PET-OMat-S (machine-learned potential) gives HfSiCSn [P3m1] (remark: without LO-TO splitting) an ω_max(Γ) of 839 cm^-1.
PBE gives W2MoSi6 [#21] (+2.4% biaxial strain in the (100) plane) a longest Mo–X distance (X = first-shell neighbor) of 2.766 angstrom and a strain component in the direction normal to (100) of -1.140 %.
PBE+D3(BJ) predicts that SrCaCd4Bi4 [P2/m] (+3% biaxial strain in the (001) plane) (remark: doubtful: the average over energy may be far from the value at the Fermi level itself, and can even change the other way) has an average DOS within approximately ±0.2 eV of the Fermi level of 0.050 states/eV per atom.
MACE-MPA-0+D3(BJ) (machine-learned potential) gives CuGaBr4 [C2/m] a mean atomic volume of 25 Å^3/atom.
PBEsol predicts that TlMnF3 [Pm-3m] has a magnetic moment of 0.0 μ_B/atom.
r2SCAN gives GaSb [P4/mmm] (at 6 GPa) an average DOS within approximately ±0.2 eV of the Fermi level of 0.433 states/eV per atom.
SevenNet-0+D3(BJ) (machine-learned potential) gives InAlO3 [#161] a bulk modulus of 170 GPa.
LDA gives GeZn3O4 [#156] a direction-averaged hole mass mh (harmonic mean) of 2.176 m_0.
PET-OMAD-S (machine-learned potential) gives pyrite-type palladium diarsenide a G_Hill of 55.04 GPa, an aggregate Young's modulus Y (VRH) of 143.1 GPa, a second-order elastic constant C11 of 214.9 GPa, a second-order elastic constant C12 of 71.16 GPa, a second-order elastic constant C44 of 45.99 GPa and a νH of 0.300.
HSE06@PBE gives Zn4SnSiO8 [#82] a calculated direct gap Eg,dir of 3.619 eV.
r2SCAN gives w-boron nitride [#186] a calculated direct gap Eg,dir of 8.996 eV. In the lab, BN (hexagonal (layered), P63/mmc) shows a smallest direct gap of 6.42 eV (film, 300 K, photocurrent excitation spectroscopy).
PBEsol gives YScAl2N4 [Pmmm] a mean atomic volume of 11 Å^3/atom.
PBEsol predicts that Li2H6SeSO10 [P1] (+1.6% biaxial strain in the (010) plane) has a conduction-band effective mass of 0.90 m_0.
Tersoff (force field) gives SiGe [#11] (+2.4% biaxial strain in the (001) plane) a mean atomic volume of 22 Å^3/atom.
PBE+D3(BJ) predicts that indium monotelluride [#12] has a density of 6.591 g/cm³, an average nearest-neighbor distance ⟨dNN⟩ of 2.880 angstrom, a lattice parameter along the a axis of 12.38 angstrom, a lattice constant b of 4.456 angstrom, a length of lattice vector c of 4.716 angstrom and a cell angle beta (conventional cell) of 110.1 deg. As measured, InTe (I4/mcm) has a density of 6.29 g/cm³ (298 K).
PBEsol predicts that Mg2GeSiN4 [I-4] (at 2.5 GPa) has a static dielectric constant of 9.
PBEsol predicts that CaH12O6I2 [P321] (remark: doubtful) has a direction-averaged hole mass mh (harmonic mean) of 0.896 m_0.
PET-OMAD-S (machine-learned potential) predicts that TaWMoN3 [#156] has a G_Hill of 147.3 GPa, an aggregate Young's modulus Y (VRH) of 385.6 GPa, a second-order elastic constant C11 of 533.6 GPa, a second-order elastic constant C12 of 201.6 GPa, a second-order elastic constant C13 of 238.2 GPa and a second-order elastic constant C33 of 617.2 GPa.
r2SCAN gives RuCo2PtSi4 [#166] an average DOS within approximately ±0.2 eV of the Fermi level of 0.451 states/eV per atom.
PBEsol gives GaAl2As3 [#156] a softest optical mode frequency at q = 0 (negative if unstable) of 57.64 cm^-1.
PET-OMAD-S (machine-learned potential) predicts that Ru6Ge2Si [P-6] (-1% biaxial strain in the (0001) plane) has a mean atomic volume of 14 Å^3/atom.
PBE predicts that WTeO6 [#148] (+1% biaxial strain in the (0001) plane) (remark: without LO-TO splitting) has an ω_max(Γ) of 924 cm^-1.
PBE predicts that wurtzite indium(III) arsenide (remark: without LO-TO splitting) has an ω_max(Γ) of 202 cm^-1. As measured, InAs (P63mc) has a highest zone-centre phonon of 217.2 cm⁻¹ (nanostructure, 78 K, Raman scattering).
MACE-MPA-0 (machine-learned potential) predicts that Ga3AlN2P2 [#35] (+3.6% biaxial strain in the (001) plane, other dimensions held) (remark: without LO-TO splitting) has an ω_max(Γ) of 418 cm^-1.
GW (G0W0 from PBE) gives magnesia (-1.2% biaxial strain in the (111) plane) a calculated bandgap of 7.1 eV. When unstrained MgO (NaCl type, Fm-3m) is measured, the band gap is 8.0 eV.
HSE06 gives cadmium pyroarsenate [#12] (on the lattice of Cu2As2O7) a calculated direct gap Eg,dir of 3.389 eV.
AM05 gives In2GaP2As [Cm] a mean atomic volume of 25 Å^3/atom.
PBEsol gives glaserite-type K3NaSe2O8 [P-3m1] a G_Hill of 17.65 GPa, an aggregate Young's modulus Y (VRH) of 44.38 GPa, a second-order elastic constant C11 of 55.87 GPa, a second-order elastic constant C12 of 21.09 GPa and a second-order elastic constant C13 of 12.64 GPa.
HSE06 gives rhombohedral perovskite potassium niobium oxide (+2% biaxial strain in the (0001) plane) a calculated direct gap Eg,dir of 5.097 eV.
r2SCAN+SOC gives Pb2CuCdO4 [#123] an average DOS within approximately ±0.2 eV of the Fermi level of 0.102 states/eV per atom.
PBE predicts that Ge2ZrTiO8 [#3] (+1.5% biaxial strain in the (001) plane, other dimensions held) has a strain energy per atom of 5.581 meV atom⁻¹ and an average in-plane stress (tensile positive) of 5.065 GPa.
PBE gives KY2CuS4 [Cmcm] (+1% biaxial strain in the (001) plane) (remark: doubtful: the differences between the cells may be largely numerical noise or rounding) a conduction-band effective mass of 0.71 m_0.